LaAg$_{5}$F$_{8}$ [I-4m2] by DFT-PBEsol (remark: doubtful) -> average high-frequency dielectric constant 3.906, zero-frequency electronic refractive index (directional average) 1.976
CdS [R3m], +1.5% isotropic strain within the (0001) plane by Stillinger-Weber (force field) -> wavenumber of the lowest-lying optical phonon at the Brillouin zone centre (negative if imaginary) 53.66 cm^-1
half-Heusler ScAuSn [F-43m] by DFT-PBEsol -> mean atomic volume 22.0 Å3/atom; vs lab value: volume = 22.04 Å³/atom (diffraction)
Co$_{4}$N [Pm-3m], +2.4% isotropic strain within the (001) plane by r2SCAN+SOC -> net magnetization 1.36 μB/atom